According to r²SCAN+D4, SOCl2 in No. 14 has a calculated min. direct gap of 3.90 eV.

At the r²SCAN+U level, W2Ni5O12 in No. 148 shows a D_calc of 7.19 g/cm3, an energy above the convex hull of competing phases of 70 meV per atom and a DOS at E_F of 0.16 per eV per atom.

At the HSEsol level, CuSbS2 in No. 62 shows a calculated bandgap energy of 1.65 eV. In the lab, it shows a band gap of 1.5 eV (direct, p-type).

At the r²SCAN+rVV10 level, KIBr2 in No. 62 shows a V/N of 34.0 A^3/atom.

According to r²SCAN+rVV10, CsMgBi in P4/nmm has a V/N of 37.5 A^3/atom.

According to a study of an altermagnet's splitting in HSE06 (with r²SCAN's k-mesh correction), BaRu2O5F2 in C2 has an average altermagnetic spin splitting (HSE06) of 0.097 eV.

At the GGA-PBE level, D03 GaFe3 shows a D_calc of 8.25 g/cm3, an energy above the convex hull of competing phases of 39 meV per atom, a cohesive energy per atom of 4.43 eV/atom and a DOS at E_F of 0.86 per eV per atom.

According to a learned potential, on a structure that the potential relaxed and DFT didn't, BeBS2 in C2/m has a V_MLIP (MLIP-relaxed geometry, not DFT-relaxed) of 13.74 A^3/atom, a formation energy from a machine-learning potential on its own relaxed structure without DFT relaxation of -0.768 eV/atom and a machine-learned force field energy above the hull of competing phases (MLFF-optimised geometry, not optimised by DFT) of 157 meV per atom.

At the r²SCAN level, Na3ScO2N6 in No. 12 (remark: without LO-TO splitting) shows a highest Γ-point phonon frequency of 2321 1/cm.

At the PBEsol with Hubbard-I f levels level, HgMg3Sm2 in No. 166 shows a calculated E_g in the Hubbard-I limit (zero or 4f-level-limited) of 0.0 eV.

At the PBEsol+DMFT at 600 K with U = 5.6 eV, paramagnetic level, MnNbBr6 in R-3 (u: 5.6, double counting: following, kelvin: 600) shows a gap in the paramagnetic DMFT spectral function of 0.0 eV, a largest screened local moment along one axis from paramagnetic DMFT of 4.8 Bohr magnetons and a maximum DMFT instantaneous local moment √⟨m_z²⟩ of 4.84 Bohr magnetons.

At the GGA-PBE level, BeB5P3 in No. 215 shows a V/N of 10.1 A^3/atom.

At the GGA-PBE level, RhLa2Ge2 in No. 12 shows a magnetic moment of 0.00 μ_B/atom.

According to r²SCAN, CoFe3Mn in No. 123 (remark: the magnetic order is undecided) has a magnetic moment of 2.27 μ_B/atom.

At the r²SCAN+U level, TiHgCs2F6 in No. 225 shows a V/N of 22.3 A^3/atom.

According to r²SCAN+rVV10, Cr3Cs2S4 in No. 8 (remark: the magnetic order is undecided) has a maximum local magnetic moment of 3.16 Bohr magnetons, a saturation magnetisation μ_0M_s of 0.00 T and an energy by which FM order is favored over the best competing order of -191.4 meV per magnetic atom.

At the r²SCAN level, CaMn4Fe3O12 in Im-3 shows a V/N of 9.7 A^3/atom.

According to r²SCAN+U+rVV10, CrVO3(OH) in Pm has a maximum local magnetic moment of 2.40 Bohr magnetons and an energy by which FM order is favored over the best competing order of 23.4 meV per magnetic atom.

According to r²SCAN, PdCoFe2 in No. 166 has a ΔH_f of 0.04 eV/atom.

According to r²SCAN, ThGe2O6 in P-31m has a V/N of 11.9 A^3/atom.

According to GGA-PBE, Ca4SmO(BO3)3 in Cm (remark: 4f moments left out) has a magnetic moment of 0.00 μ_B/atom.

According to r²SCANh, AcON3 in No. 139 has a V/N of 16.2 A^3/atom.

According to r²SCAN+U, Co5O8 in No. 36 has a magnetic moment of 0.00 μ_B/atom.

According to r²SCAN+rVV10, MoO3 in No. 157 has a V/N of 15.2 A^3/atom. Experiment gives MoO3 (Pnma) a volume of 12.69 Å³/atom (diffraction).

At the r²SCAN level, Co3KO6 in No. 12 shows a D_calc of 4.03 g/cm3 and a cohesive energy per atom of 4.59 eV/atom.

At the r²SCAN level, PaLaO4 in No. 166 shows a magnetic moment of 0.00 μ_B/atom.

According to r²SCAN+U, CrTiO4 in Cmmm has a D_calc of 4.51 g/cm3, an energy above the convex hull of competing phases of 52 meV per atom and a DOS at E_F of 0.09 per eV per atom.

According to r²SCAN+U, serrabrancaite (MnPO4·H2O) has a V/N of 9.9 A^3/atom. Experiment gives it a volume of 9.05 Å³/atom (4 K, diffraction).

According to GGA-PBE, SmScGe in I4/mmm has a ΔH_f of -0.73 eV/atom.

According to HSE, Li7N2I in Fd-3m has a calculated bandgap energy of 3.01 eV.

At the r²SCAN level, Sb2O5 in No. 15 shows a V/N of 14.7 A^3/atom.

At the r²SCAN+rVV10 level, La(CO3)(OH) in No. 44 shows a V/N of 11.9 A^3/atom.